According to DFT-r2SCAN, Fe substituting for Rh (4-fold site) in YRh6Si4 (P-6m2) (1 in 18) has a unit cell dimension a of 6.940 Å, a cell length c of 3.763 Å, a doped-site bond distance d_avg, averaged over the 4 nearest neighbours of 2.379 Å and a ΔV/V (per-atom volumes) of -0.695 %.
At the vdW-DF-cx level, a (10-10) slab of hexagonal In3Rh2La3 (P-62m) (19.8-Å-thick slab) shows a WF of 2.11 eV.
According to DD-RSH-CAM+SOC, monoclinic Al3B3P4As2 (Cm) has a calculated widest gap in the density of states around EF of 1.220 eV and a calculated HOMO-LUMO gap of 1.220 eV.
According to DFT-PBEsol, the (100) surface of CaInAs (P4/nmm) (12.5 Å film) (remark: doubtful) has a WF of 3.87 eV.
According to DFT-PBEsol, a neutral iodine antisite on the copper site in triclinic CuI3 (P-1) (supercell size: 32 atoms) has a D(E) averaged from about 0.4 eV below to about 0.4 eV above EF of 0.537 states/eV per atom.
According to r2SCAN+rVV10, Pb substituting for Zr in 1T-ZrTe2 (P-3m1) (11.1% Pb) has a unit cell dimension a of 4.042 Å, a cell length c of 6.651 Å, a doped-site bond distance d_avg, averaged over the 6 nearest neighbours of 3.100 Å and a ΔV/V (per-atom volumes) of 1.602 %.
At the r2SCAN+rVV10 level, orthorhombic FeV5C2 (Pmn21) shows a D(E) averaged from about 0.4 eV below to about 0.4 eV above EF of 0.874 states/eV per atom and a ΔE_mix vs. Pnma V3C and Pnma Fe3C of 40.92 meV/atom.
At the DFT-PBEsol level, a (110) slab of cubic PdBi2 (Fm-3m) (7.2-Å-thick slab) shows a D(E) averaged from about 0.2 eV below to about 0.2 eV above EF of 0.478 states/eV per atom.
According to PET-MAD-S 1.6 (machine-learned potential), tetragonal ScY2Mg (P4/mmm) has a VRH shear modulus G of 14.52 GPa, a Young's modulus (Voigt–Reuss–Hill average) of 38.75 GPa, a C11 of 60.88 GPa, a C12 of 22.27 GPa, a C13 of 38.15 GPa and a C33 of 38.38 GPa.
According to rVV10, a 2D sheet of monoclinic TaHf2SSe5 (Cm) (1L nanosheet) has a cleaving energy of 0.41 J/m².
At the HISS level, a (100) slab of tetragonal HgFr2F2Cl2 (I4/mmm) (7.4-Å-thick slab) (remark: doubtful: it includes the strain energy of another functional's geometry) shows a surface energy γ of 0.19 J/m².
At the DFT-PBEsol level, the (10-10) surface of La3PdSn3Ge2 (P-62m) (19.8 Å film) (remark: doubtful: the reference from which the result counts may be unsound) shows a surface energy γ of 0.75 J/m².
At the PBEsol+DMFT level, indium on the germanium site in tetragonal Ni2GeO4 (I41/amd) (1 of 4 replaced) shows a largest paramagnetic-state d-shell local moment at long times of 1.858 μ_B and an instantaneous d-shell moment (maximum over sites) of 1.901 μ_B.
According to PET-OMAD-S+D3(BJ) (machine-learned potential), a neutral strontium antisite on the lanthanum site in tetragonal Sn3La4Sr2O2 (I4/mmm) (33-atom cell, chemical potentials of the pure elements) has an E_form of 0.18 eV.
According to SOGGA, a neutral titanium antisite on the aluminum site in orthorhombic AlPtMo5Ti (Pmm2) (32-atom cell, chemical potentials of the pure elements) (remark: doubtful: it includes the strain energy of another functional's geometry) has an E_form of 0.34 eV.
According to DFT-HSE06, a (10-10) slab of trigonal InTiHfN (P-3m1) (8.2-Å-thick slab) has a WF of 3.81 eV.
According to LDA+U, Al substituting for Pb (site 1 of 2) in Pb2VO2F5 (P-1) (1 in 8) has a calculated HOMO-LUMO gap of 1.351 eV.
According to WC, the (100) surface of La3PAs2 (Immm) (8.6 Å film) has an IP of 3.23 eV.
According to DFT-r2SCAN, trigonal Ni2SnSe3 (P-3m1) has a calculated bandgap of 0.00 eV.
At the DFT-r2SCAN level, Na substituting for Zr (site 1 of 2) in Hf3Zr4TaN8 (R-3m) (1 in 8) shows a D(E) averaged from about 0.4 eV below to about 0.4 eV above EF of 0.280 states/eV per atom.
According to rev-vdW-DF2, cubic Laves phase Cr2Nb has a D(E) averaged from about 0.4 eV below to about 0.4 eV above EF of 1.167 states/eV per atom.
According to DFT-HSE06, a (100) slab of tetragonal CuPd2Hf (I4/mmm) (7.9-Å-thick slab) has a calculated bandgap of 0.00 eV.
At the DFT-PBEsol level, the (010) surface of Mg2GeO4 (Pbam) (18.0 Å film) shows an IP of 6.44 eV.
According to rev-vdW-DF2, a (110)-oriented film of PtGe2 (~11 Å thick) has a D(E) averaged from about 0.2 eV below to about 0.2 eV above EF of 0.380 states/eV per atom.
According to DFT-r2SCAN, tetragonal HgPtCs2Br6 (I4/mmm) (remark: doubtful) has a harmonic mean of the directional hole effective masses of 0.396 m0.
At the OFR2 level, tetragonal Al5CoNb (P4/mmm) shows a D(E) averaged from about 0.4 eV below to about 0.4 eV above EF of 0.478 states/eV per atom.
At the EAM (force field) level, TiW8 (I4/mmm) shows an incompressibility of 275 GPa.
At the BLYP level, hexagonal LiNaCO3 (P63/mmc) (remark: doubtful: it includes the strain energy of another functional's geometry) shows a formation enthalpy of -1.76 eV per atom.
According to r2SCAN+rVV10, monoclinic Sc2SeSTe (Cm) has an atomic volume of 24.8 Å3/atom.
According to DFT-HSE06, selenium on the germanium site in alpha-cristobalite GeO2 (1 of 8 replaced) has a calculated widest gap in the density of states around EF of 4.263 eV and a calculated HOMO-LUMO gap of 4.263 eV. Measurements on undoped GeO2 (rutile, P42/mnm) find a band gap of 4.68 eV (10 K, optical absorption).
At the TM level, Sc4Ru8Ga2AlIn (I4/mmm) (remark: doubtful: it includes the strain energy of another functional's geometry) shows a formation enthalpy of -0.41 eV per atom.
According to DFT-r2SCAN, a (110) slab of cubic RuNbTa2 (Fm-3m) (11.3-Å-thick slab) has a surface energy γ of 2.70 J/m².